Computed values

As measured, SnSe (Pnma) has a smallest direct gap of 1.07 eV (orthorhombic (GeS-type, Pnma), single crystal, 20 K, photoreflectance). According to optB88-vdW, alpha-SnSe (Pnma) has a calculated lowest direct bandgap of 1.050 eV. At the HSE06@PBE level, neutral Al on the Ga site (AlGa) (site 4 of 6) in Al2InGa9N12 (Cm, No. 8) (24-atom cell) shows a calculated largest eigenvalue gap in the neighborhood of the Fermi level of 3.359 eV and a calculated energy separation between the highest filled and lowest empty states of 3.359 eV. According to HSE, a Cd-on-Li substitution (CdLi) in LiRhO2 (I4_1/amd, No. 141) (1 in 8) (remark: doubtful) has a cell spin magnetic moment of 0.000 Bohr magnetons and a maximum atom-resolved spin moment of 0.000 Bohr magnetons. According to PBE+D3(BJ), HgCdZn2S4 (P3m1) has a calculated largest eigenvalue gap in the neighborhood of the Fermi level of 0.778 eV and a calculated energy separation between the highest filled and lowest empty states of 0.778 eV. According to PET-MAD-S 1.6+D3(BJ) (machine-learned potential), ordered CdSi0.5Ge0.5As2 (I-4, No. 82) has a formation energy per atom of -0.17 eV atom⁻¹. At the GGA-PBEsol level, the (010) surface of KHS (P21/m) (4.9 Å film) shows an ionization potential of 5.02 eV. According to GGA-PBE, a (010)-oriented surface of ordered Hf0.5Zr0.5Si (P2_1/m, No. 11) (3.8 Å film) has a γ_surf of 1.89 J m-2. According to GGA-PBEsol, ordered Ta2.5Nb0.5S2O2 (Pm, No. 6) (remark: doubtful: the cell and its end members may not have kept one structure) has a mixing enthalpy with respect to Pm Nb3S2O2 and Pm Ta3S2O2 of -3.230 meV/atom. At the GGA-PBEsol level, SrPbHfTiO6 (Pmmm, No. 47) shows a CBM effective mass of 0.71 m_e. According to WC, TiFe (Pm-3m) has a density of states N(E) averaged over approximately EF ± 0.4 eV of 0.414 states/eV per atom. At the r2SCAN+D4 level, Zn substituting for Al in GaAlN2 (I-42d) (1 in 8) (remark: doubtful) shows a cell spin magnetic moment of 0.333 Bohr magnetons and a maximum atom-resolved spin moment of 0.059 Bohr magnetons. At the HSE06@PBE level, GeCSi4 (P-1, No. 2) shows a calculated VBM–CBM gap of 1.05 eV. According to GGA-PBE, Ta3S4 (C2/m) has a mean separation ⟨d⟩ between sulfur and its 4 closest neighbors of 2.525 Å. At the GGA-PBEsol level, TiHfCN (R3m) shows a density of states N(E) averaged over approximately EF ± 0.4 eV of 0.288 states/eV per atom. According to WC, a Co-on-Ni substitution (CoNi) in Li4NiHg2Sn (R3m, No. 160) (1 in 4) (remark: doubtful: it includes the strain energy of another functional's geometry) has a substitution energy E_sub of 0.68 eV. At the GGA-PBE level, SrHfO3 (Imma) shows an a of 5.824 Å, a lattice parameter b of 8.183 Å and a c lattice constant of 5.834 Å.